Within DFT (PBEsol), MgSe2 [C2/m] (remark: without LO-TO splitting) is found to have a maximum zone-center phonon frequency (no LO-TO splitting) of 268 1/cm.
Within PET-MAD-S 1.6 (machine-learned potential), TiV2Ru [F-43m] (at a pressure of 9 GPa) (remark: without LO-TO splitting) is found to have a maximum zone-center phonon frequency (no LO-TO splitting) of 293 1/cm.
HfRh2Zn [I4/mmm] (in the TaRh2Zn lattice) was studied in DFT (PBEsol) (remark: without LO-TO splitting), where its maximum zone-center phonon frequency (no LO-TO splitting) equals 210 1/cm.
Within Stillinger-Weber (force field), ordered HgS0.2Te0.8 [Imm2] (remark: without LO-TO splitting) is found to have a maximum zone-center phonon frequency (no LO-TO splitting) of 326 1/cm.
Within DFT (r2SCAN), ordered Cd0.4Zn0.6S0.4Se0.6 [R3m] (+2% (11-20) biaxial strain, out-of-plane dimension fixed) (remark: without LO-TO splitting) is found to have a maximum zone-center phonon frequency (no LO-TO splitting) of 306 1/cm.
FeVF6 [Fm-3m] (in the FeNbF6 lattice) was studied in DFT (r2SCAN) (remark: doubtful: the cells may be in different spin or electronic states, so their differences needn't come from the stated change; without LO-TO splitting), where its maximum zone-center phonon frequency (no LO-TO splitting) equals 345 1/cm.
Within hybrid DFT (HSE06), LaAgMgGa4 [P4/mmm] (remark: without LO-TO splitting) is found to have a maximum zone-center phonon frequency (no LO-TO splitting) of 227 1/cm.
ZrPdCu [I4mm] was studied in PET-MAD-S 1.6 (machine-learned potential) (remark: without LO-TO splitting), where its maximum zone-center phonon frequency (no LO-TO splitting) equals 202 1/cm.
V2Ni [Fmmm] (+2% biaxial strain in the (010) plane) was studied in PET-OMat-S (machine-learned potential) (remark: without LO-TO splitting), where its maximum zone-center phonon frequency (no LO-TO splitting) equals 264 1/cm.
KAlSeTe [I2_12_12_1] (uniaxially strained by +1.2% along [010]) was studied in DFT (PBEsol) (remark: without LO-TO splitting), where its maximum zone-center phonon frequency (no LO-TO splitting) equals 371 1/cm.
Ag2Se [P-3m1] was studied in hybrid DFT (HSE06) (remark: without LO-TO splitting), where its maximum zone-center phonon frequency (no LO-TO splitting) equals 105 1/cm.
Within MACE-MPA-0 (machine-learned potential), Sr2SnS3Se [Ama2] (remark: without LO-TO splitting) is found to have a maximum zone-center phonon frequency (no LO-TO splitting) of 337 1/cm.
hexagonal WSi2 [P6_222] (+2% (10-10) biaxial strain, out-of-plane dimension fixed) was studied in DFT (PBEsol) (remark: without LO-TO splitting), where its maximum zone-center phonon frequency (no LO-TO splitting) equals 399 1/cm. As measured, WSi2 (I4/mmm) has a highest zone-centre phonon of 450 cm⁻¹ (film, Raman scattering).
Within r2SCAN+D3(BJ), ordered In0.5Ga0.5S0.25Te0.75 [P3m1] (+1.5% isotropic strain within the (0001) plane) (remark: without LO-TO splitting) is found to have a maximum zone-center phonon frequency (no LO-TO splitting) of 282 1/cm.
Within HSEsol, In2Ge [C2/m] (remark: without LO-TO splitting) is found to have a maximum zone-center phonon frequency (no LO-TO splitting) of 166 1/cm.
ordered PbSn0.5Ge0.5P2 [I-4] was studied in PET-MAD-S 1.6 (machine-learned potential) (remark: without LO-TO splitting), where its maximum zone-center phonon frequency (no LO-TO splitting) equals 345 1/cm.
Within DFT (r2SCAN), ordered Mg0.5Cd0.5GeP2 [I-4] (remark: without LO-TO splitting) is found to have a maximum zone-center phonon frequency (no LO-TO splitting) of 385 1/cm.
CaHfSi2O7 [C2] was studied in r2SCAN+D3(BJ) (remark: without LO-TO splitting), where its maximum zone-center phonon frequency (no LO-TO splitting) equals 1039 1/cm.
Within DFT (r2SCAN), Al8NP7 [P-4m2] (at a pressure of 3 GPa) (remark: without LO-TO splitting) is found to have a maximum zone-center phonon frequency (no LO-TO splitting) of 569 1/cm.
Within DFT (PBEsol), La4CuIn3 [Pmm2] (remark: without LO-TO splitting) is found to have a maximum zone-center phonon frequency (no LO-TO splitting) of 169 1/cm.
Sn [Cmcm] was studied in DFT (PBEsol) (remark: without LO-TO splitting), where its maximum zone-center phonon frequency (no LO-TO splitting) equals 201 1/cm. Experimentally, Sn (beta-Sn, body-centred tetragonal, I41/amd) has a highest zone-centre phonon of 125.1 cm⁻¹ (300 K, Raman scattering).
Within DFT (r2SCAN), MoP [P-6m2] (-1% isotropic strain within the (11-20) plane) (remark: without LO-TO splitting) is found to have a maximum zone-center phonon frequency (no LO-TO splitting) of 419 1/cm. Measurements on unstrained MoP (P-6m2) find a highest zone-centre phonon of 409 cm⁻¹ (single crystal, Raman at room temperature).
Within DFT (r2SCAN), Hg3ZnSTe3 [R3m] (+2.4% biaxial strain in the (11-20) plane) (remark: without LO-TO splitting) is found to have a maximum zone-center phonon frequency (no LO-TO splitting) of 255 1/cm.
Within PBEsol0, ZnGa2ZrN4 [I-4] (remark: without LO-TO splitting) is found to have a maximum zone-center phonon frequency (no LO-TO splitting) of 727 1/cm.
ZrSiNbN3 [P3m1] was studied in MACE-MPA-0 (machine-learned potential) (remark: without LO-TO splitting), where its maximum zone-center phonon frequency (no LO-TO splitting) equals 616 1/cm.
Within vdW-DF3-opt2, CsAgS [P6_3/mmc] (remark: without LO-TO splitting) is found to have a maximum zone-center phonon frequency (no LO-TO splitting) of 196 1/cm.
Zn2ScIn3O8 [R-3m] was studied in DFT (PBEsol) (remark: without LO-TO splitting), where its maximum zone-center phonon frequency (no LO-TO splitting) equals 588 1/cm.
MgSnO3 [P2_1/m] (uniaxially strained by -2.4% along [010]) was studied in DFT (LDA) (remark: without LO-TO splitting), where its maximum zone-center phonon frequency (no LO-TO splitting) equals 722 1/cm.
Ga2Al2BN5 [Imm2] was studied in hybrid DFT (HSE06) (remark: without LO-TO splitting), where its maximum zone-center phonon frequency (no LO-TO splitting) equals 991 1/cm.
VTl2F4 [I4/mmm] was studied in PET-OMat-S (machine-learned potential) (remark: without LO-TO splitting), where its maximum zone-center phonon frequency (no LO-TO splitting) equals 437 1/cm.
TiNbCSi [Pmm2] was studied in PET-MAD-S 1.6 (machine-learned potential) (remark: without LO-TO splitting), where its maximum zone-center phonon frequency (no LO-TO splitting) equals 732 1/cm.
Within hybrid DFT (HSE06), Be2CdZn2S5 [R3m] (+2% biaxial strain in the (11-20) plane) (remark: without LO-TO splitting) is found to have a maximum zone-center phonon frequency (no LO-TO splitting) of 619 1/cm.